Computed values

| formula | space group | case | method | remark | result | measured |
|---|---|---|---|---|---|---|
| Mn1 O3 Tb1 | Pnma, orthorhombic | - | HSE06+D3 | - | highest zone-centre mode frequency (LO/TO splitting included) 751 cm^-1 | - |
| Co4 Nb2 O9 | P-3c1, trigonal | at the r2SCAN+rVV10 geometry | PBEsol+U | on the structure from r²SCAN+rVV10, of the electrons alone, at long wavelengths | RI 2.51; optical birefringence 0.112 | - |
| Br2 Cu1 O2 Sr2 | I4/mmm, tetragonal | - | r2SCAN0 | - | volume 20.1 Å³/atom | volume 19.50 Å³/atom (diffraction) |
| CdCl2-type NiCl2 | - | - | DFT (PBE) | - | m_spin(Ni) 1.48 μ_B | ordered moment 2.11 μB (CdCl2 type, for Ni) |